Simulation summary

formula & space group & method & atomic volume [Å^3/atom] & experiment \\
\hline
cubic ordered CaSe$_{0.75}$S$_{0.25}$ & Pm$\bar{3}$m, cubic & PET-MAD-S 1.6+D3(BJ) (machine-learned potential) & 25.0 & - \\
Al1 As2 Ga6 In1 P6 & P1 & DFT (PBEsol) & 21.4 & - \\
gamma-Si$_{2}$GeN$_{4}$ & - & PET-OMAD-S (machine-learned potential) & 8.8 & - \\
orthorhombic V$_{2}$Nb$_{2}$CN$_{3}$ & Imm2, orthorhombic & DFT (PBEsol) & 9.7 & - \\
Pb4Te3S & Pm-3m & DFT (PBEsol) & 31.7 & - \\
rhombohedral ZnPbSeTe & R3m, rhombohedral & PBE+D3(BJ) & 31.2 & - \\
chalcopyrite CdSnAs2 & I-42d & DFT (PBEsol) & 27.9 & - \\
BiSb3SeS2Te3 & Cm & PBE+D3(BJ) & 28.3 & - \\
monoclinic GaAlLu$_{2}$O$_{6}$ & Cm, monoclinic & MACE-MPA-0 (machine-learned potential) & 11.8 & - \\
rhombohedral ordered Hf$_{0.5}$Zr$_{0.5}$Se$_{2}$ & R$\bar{3}$m, rhombohedral & MACE-MPA-0 (machine-learned potential) & 22.0 & - \\
rhombohedral ordered Mg$_{0.5}$Zn$_{0.5}$O & R$\bar{3}$m, rhombohedral & PW91 & 9.9 & - \\
orthorhombic iridium monosilicide & - & DFT (PBEsol) & 14.0 & volume 13.99 Å³/atom (diffraction) \\